DFT results

PBEsol predicts that PdGeO2 (R-3m) (-1.2% biaxial strain in the (0001) plane) has a lattice parameter a of 2.943 Å, a cell length c of 19.00 Å, a ρ_calc of 7.377 g/cm^3, an average nearest-neighbor distance ⟨dNN⟩ of 2.025 Å, a minimum first-shell coordination distance d_min of Ge of 1.989 Å and a maximum first-shell bond length around germanium of 1.989 Å. PBE predicts that magnesium niobate (No. 136) has a calculated bandgap energy of 2.18 eV. Experimentally, MgNb2O6 (Pbcn) has an optical gap of 4.2 eV (single crystal, 15 K, optical absorption edge). r2SCAN+rVV10 predicts that a sheet of H2FeO2 (-0.5% biaxial strain in its plane) has a magnetization M of 0.80 μ_B/atom. rigid-ion Morse (force field) predicts that Sr₂ZrTiO₆ (No. 123) (at 6 GPa) has a cell volume per atom of 12.8 Å^3/atom. LAK predicts that ZrTa₃Si₄ (No. 6) has a N(E) within ~0.2 eV of EF of 0.450 states/eV per atom. PBEsol predicts that RuNiSi₂ (No. 4) (-3.6% biaxial strain in the (001) plane) has a maximum first-shell bond length around nickel of 2.869 Å and a strain component in the direction normal to (001) of 3.878 %. PBEsol gives MnFe₂Pd₃ (No. 47) (on the lattice of MnFe2Ni3) a calculated bandgap energy of 0.00 eV. PBEsol gives ordered In₀.₅Al₀.₅N (No. 156) (+0.75% uniaxial strain along [1-100]) (remark: doubtful) a static relative permittivity of 11.1. TASK gives goethite (HFeO₂) (+3% biaxial strain in the (010) plane) a calculated lowest direct bandgap of 2.112 eV. PBEsol gives LaCo5 (Cccm) a N(E) within ~0.4 eV of EF of 1.298 states/eV per atom, an electron spin polarization in an energy window around EF of -64.75 % and a maximum site-projected spin moment of 1.487 μB. When LaCo5 (P6/mmm) is measured, the ordered moment is 1.76 μB (for Co, 293 K, time-of-flight neutron powder diffraction). r2SCAN gives ordered Cd₀.₅Hg₀.₅Br₂ (No. 115) a hole effective mass (harmonic mean over directions) of 0.811 m_e. PET-OMat-S (machine-learned potential) predicts that CrZrCN (No. 123) (remark: not the ground state) has a bulk modulus K of 212 GPa. LDA predicts that InGa₂AlP₄ (No. 6) has an E_form of -0.41 eV atom⁻¹. MACE-MPA-0 (machine-learned potential) gives Zr₂InS₃ (No. 164) (at 0.5 GPa) a cell volume per atom of 21.0 Å^3/atom. r2SCAN gives CsCu₂Cl₃ (No. 63) (+1.6% biaxial strain in the (001) plane, other dimensions held) a strain-induced change in total energy of 0.686 meV atom⁻¹ and a mean biaxial stress (tension positive) of 0.413 GPa. HSE06 predicts that GaAlPSb (R3m) (+3% biaxial strain in the (10-10) plane) (remark: doubtful: the step to a band edge, which was taken from another method's bands, may not hold here) has a calculated lowest direct bandgap of 0.691 eV. PBEsol gives a 2D sheet of cadmium chloride an average nearest-neighbor distance ⟨dNN⟩ of 2.632 Å, a vertical height h between the lowest and highest atoms of 2.868 Å, a lattice parameter a of 3.822 Å and an average of the 3 shortest interatomic distances from the Cl site of 2.632 Å. PBE predicts that CoAg (No. 221) has a ρ_calc of 9.588 g/cm^3, an average nearest-neighbor distance ⟨dNN⟩ of 2.657 Å, a lattice parameter a of 3.068 Å and a shortest interatomic distance involving Ag of 2.657 Å. PBEsol predicts that WC-type CrC (P-6m2) (-1% biaxial strain in the (0001) plane) has a strain component in the direction normal to (0001) of 0.486 %. GLLB-SC gives a 2D sheet of W₂MoS₆ (+1% biaxial strain in its plane) an electron band mass of 0.35 m_e. PBE predicts that CdZn₃S₂Te₂ (No. 115) (+1.6% biaxial strain in the (001) plane, other dimensions held) (remark: doubtful) has a hole effective mass (harmonic mean over directions) of 0.209 m_e. PBEsol predicts that CuRh₂O₄ (No. 227) (-0.75% uniaxial strain along [110]) (remark: doubtful) has a N(E) within ~0.4 eV of EF of 0.642 states/eV per atom, an electron spin polarization in an energy window around EF of -27.50 % and a longitudinal stress in uniaxial tension (+) or compression (−) of -0.567 GPa. r2SCAN predicts that Sn₂ScTaO₆ (No. 225) has a lattice parameter a of 8.116 Å, a ρ_calc of 6.949 g/cm^3, an average nearest-neighbor distance ⟨dNN⟩ of 2.168 Å, a minimum first-shell coordination distance d_min of O of 1.980 Å and a maximum first-shell bond length around oxygen of 2.078 Å. optB88-vdW gives ordered AlAs₀.₅Sb₀.₅ (No. 160) a cell volume per atom of 26.9 Å^3/atom. PBE+D2 gives ScBN₂ (No. 189) (remark: doubtful) a N(E) within ~0.4 eV of EF of 0.098 states/eV per atom. PBEsol gives B2 PdMg a bulk modulus K of 104 GPa. GLLB-SC predicts that Ga2B3N3P2 (Cm) has an electron band mass of 0.44 m_e. PET-MAD-S 1.6 (machine-learned potential) gives Laves phase KBi₂ (+3.6% biaxial strain in the (001) plane, other dimensions held) a strain-induced change in total energy of 20.05 meV atom⁻¹ and a mean biaxial stress (tension positive) of 2.272 GPa. PBE gives Ge₂HfTiO₆ (No. 107) (at 6 GPa) a cell volume per atom of 12.5 Å^3/atom. PBEsol gives HfPb₅C₃Ge₃ (No. 156) (at 4 GPa) a N(E) within ~0.4 eV of EF of 0.444 states/eV per atom. PBEsol gives ordered Ge₀.₂₅Si₀.₇₅O₂ (No. 12) (+1.6% biaxial strain in the (001) plane) a lattice parameter a of 8.652 Å, a lattice constant b of 5.581 Å, a cell length c of 4.205 Å, a ρ_calc of 4.660 g/cm^3, an average nearest-neighbor distance ⟨dNN⟩ of 1.802 Å and a minimum first-shell coordination distance d_min of Ge of 1.883 Å. MACE-MPA-0 (machine-learned potential) gives CdZn₂O₃ (No. 36) (-1% biaxial strain in the (001) plane) a cell volume per atom of 13.6 Å^3/atom.